Simulation summary

| formula | space group | system | experiment | method | remark | result |
|---|---|---|---|---|---|---|
| AgAl | Cmmm | - | - | PW91 | - | density of states within about 0.2 eV of the Fermi level 0.274 states/eV per atom; mean Fermi velocity 10.62 10⁵ m/s |
| Na2Pd3Ni3Ge4 | P6/mmm | +1% uniaxial strain along [0001] | - | PET-OMat-S (machine-learned potential) | - | energy relative to the unstrained cell 0.669 meV/atom; uniaxial stress, positive in tension 1.312 GPa |
| ScAlN2 | P3m1 | on the lattice of InAlN2 | - | DFT-PBE | without LO-TO splitting | highest zone-center phonon 616 cm-1 |
| RuCo2 | P-3m1 | - | - | PET-OMat-S (machine-learned potential) | not the ground state | volume 12.1 Å³/atom |
| BaPbZr2O6 | P4/mmm | -1% biaxial strain in the (001) plane | - | LAK | doubtful | hole mass (harmonic mean over directions) 1.553 m_e |
| GeSSe | P3m1 | -2% uniaxial strain along [11-20] | - | DFT (LDA) | - | density of states within about 0.2 eV of the Fermi level 0.205 states/eV per atom; energy relative to the unstrained cell 2.790 meV/atom; uniaxial stress, positive in tension -2.330 GPa |
| hexagonal Na3P | P63/mmc | - | volume = 23.32 Å³/atom (165 K, diffraction) | DFT (LDA) | - | volume 22.0 Å³/atom |
| rhombohedral graphite (C) | R-3m | - | - | r2SCAN+rVV10 | - | lowest optical phonon at the zone centre (negative if imaginary) 877.3 cm⁻¹ |
| Al2B2N3As | Pmm2 | - | - | rev-vdW-DF2 | - | electron effective mass 0.33 m_e |
| Ca3ZnCrO6 | R-3c | - | - | PBE+U | - | largest spin moment on one atom 1.990 μB |
| NbSn3S8 | - | sheet, -0.5% biaxial strain in its plane | - | DFT-PBE | - | work function 5.86 eV |
| Ru2Co4NiPt | P2/m | +3% biaxial strain in the (010) plane, other dimensions held | - | DFT-PBE | - | magnetic moment 1.11 μB/atom |
| NaMgBO3 | C2/c | - | - | DFT-PBEsol | - | hole mass (harmonic mean over directions) 1.600 m_e |
| SrSe | Fm-3m | - | electronic permittivity = 4.33 (rock salt (B1)), refractive index = 2.22 (at 589 nm) | PBE+D3(BJ) | - | mean electronic relative permittivity 5.364; long-wavelength refractive index (mean over directions) 2.316; birefringence (extraordinary less ordinary index) 0.000 |
| V6FeAu | Pm-3 | - | - | DFT-PBEsol | - | density 8.930 g/cm³; mean distance to the nearest neighbour 2.339 Å; lattice constant a 4.700 Å; mean distance from the Au site to its 12 nearest neighbours 2.652 Å |
| wurtzite InSb | P63mc | +2.25% shear strain between [0001] and [11-20] | unstrained InSb (zincblende, F-43m): highest zone-centre phonon = 179.6 cm⁻¹ (300 K, polarized micro-Raman) | DFT-PBEsol | without LO-TO splitting | highest zone-center phonon 175 cm-1 |
| NbSeTe | - | nanosheet | - | DFT (LDA) | doubtful: it includes the strain energy of another functional's geometry | formation energy -0.59 eV/atom |
| MgZnSSe | P3m1 | - | - | PBEsol+U | - | volume 22.5 Å³/atom |
| Ba2MnMoO6 | Fm-3m | +4.5% biaxial strain in the (001) plane | - | rSCAN | - | magnetic moment 0.44 μB/atom |
| YAl5N6 | P3m1 | - | - | DFT (LDA) | - | hole mass (harmonic mean over directions) 0.919 m_e |
| LuVS4 | I4_1/amd | -3% uniaxial strain along [110], other dimensions held | - | DFT-r2SCAN | - | mean distance to the nearest neighbour 2.218 Å; shortest distance from Lu to its first shell of neighbours 2.709 Å; longest distance from Lu to its first shell of neighbours 2.826 Å |
| B20 CoSi | - | +1% biaxial strain in the (111) plane | - | GFN1-xTB (tight binding) | - | volume 11.6 Å³/atom |
| NiZnSn2 | P-3m1 | - | - | SevenNet-l3i5 (machine-learned potential) | - | formation energy -0.18 eV/atom |
| Al2PAs | Pm | +1.6% uniaxial strain along [010], other dimensions held | - | HSE06@PBE | - | calculated band gap 2.02 eV |
| ZrNbTa2Si4 | Pmmm | - | - | DFT (LDA) | - | density of states within about 0.2 eV of the Fermi level 0.442 states/eV per atom |
| LiBiTi2O6 | R3 | +2% biaxial strain in the (0001) plane | - | DFT-r2SCAN | doubtful | electron effective mass 1.09 m_e |
| In5P4As | I-4m2 | -0.75% biaxial strain in the (001) plane | - | PET-MAD-S 1.6+D3(BJ) (machine-learned potential) | - | energy relative to the unstrained cell 0.710 meV/atom; mean in-plane stress, positive in tension -0.592 GPa |
| ScAlO3 | C2/m | - | ScAlO3 (orthorhombic perovskite, Pnma): bulk modulus = 218 GPa (298 K) | MACE-MPA-0 (machine-learned potential) | - | bulk modulus 160 GPa |
| Ta2RuCo | P4/mmm | - | - | DFT-PBEsol | not the ground state | lowest optical phonon at the zone centre (negative if imaginary) -37.14 cm⁻¹ |
| AlBiO4 | P3_121 | - | - | DFT-PBE | - | density 4.982 g/cm³; mean distance to the nearest neighbour 1.819 Å; lattice constant a 5.300 Å; lattice constant c 12.33 Å; mean distance from the Bi site to its 4 nearest neighbours 2.017 Å |
| B2Al3P2As3 | Imm2 | - | - | PET-MAD-S 1.6 (machine-learned potential) | - | elastic Debye temperature 522.9 K |
| CdHgZn2Te4 | Cm | +2% uniaxial strain along [010] | - | PBE+D3(BJ) | - | electron effective mass 0.04 m_e |